Calculated properties

The (11-21) surface plane of MoY7Lu8O24 in P-3m1, No. 164 was studied in r2SCAN meta-GGA (remark: may be polar), where its surface formation energy equals 1.39 J/m2.
Experimentally, Ti (phase not stated) has a mean surface energy of 1.7 J/m² (high temperature, printed temperature unit doubtful). The (210) surface of Ti in P4132 was studied in r2SCAN meta-GGA (remark: perhaps lowered by a distortion), where its surface formation energy equals 1.94 J/m2.
In experiments on TaSe2 (R3m), the band gap is 0 eV (a metal, no gap). 3R-tantalum(IV) selenide in R3m, No. 160 was studied in r2SCAN+rVV10, where its calculated energy gap equals 0.19 eV.
Within r2SCAN+rVV10, Mg32Se31 in Pm-3m (no spin) is found to have a volumetric mass density of 4.16 g/cm3 and a cohesive energy (E_coh) of 3.68 eV atom⁻¹.
Experiment gives TaSbO4 (phase not stated) a band gap of 3.7 eV (powder). Experiment gives TaSbO4 (Pna21) a band gap of 3.7 eV (powder, diffuse reflectance). Within HSE06 hybrid DFT, TaSbO4 in P-1, No. 2 is found to have a calculated direct band gap of 3.77 eV and a calculated E_gap with SO coupling of 3.67 eV.
CaMg2Pt in Cmcm was studied in r2SCAN meta-GGA, where its magnetization M equals 0.00 μB per atom.
The (0001) surface plane of iron germanium telluride in P63/mmc, No. 194 was studied in r2SCAN+rVV10, where its surface formation energy equals 0.22 J/m2.
ZnAl2GeN4 in I-42m was studied in HSE06+D3, where its calculated direct band gap equals 4.43 eV, its calculated E_gap with SO coupling equals 4.43 eV, its volumetric mass density equals 4.86 g/cm3 and its formation energy ΔE_cp relative to the most competing phases equals 13 meV per atom.
Within r2SCAN meta-GGA, K2NiF4-type SRO214 is found to have an elongation of the crystal's equilibrium form of 1, a particle flatness (Wulff model) of 1.17, a proportion of the equilibrium particle surface occupied by the dominant facet type of 40 %, a surface energy weighted by Wulff facet area fractions of 0.932 J/m2 and an E_form (5 nm NP) of -2.241 eV atom⁻¹.
Within r2SCAN+U with 0 eV on V, the (100) surface plane of V3AlO9 in C2/c, No. 15 (on: cation, u: V 0) is found to have a NH3 adsorption energy at a metal or metalloid cation site of -1.73 eV.
ordered ScIn0.75Al0.25 in P4/mmm, No. 123 was studied in r2SCAN meta-GGA, where its formation energy from the elements equals -0.53 eV atom⁻¹.
Within r2SCAN meta-GGA, the (001) surface plane of Ru3MnTi4 in P4/mmm, No. 123 (slab: large) is found to have an E_ads(Cl) from r2SCAN of -2.83 eV, a r2SCAN-calculated adsorption energy E_ads for OH of -2.19 eV and an E_ads(Cl) − E_ads(OH) (r²SCAN) of -0.641 eV.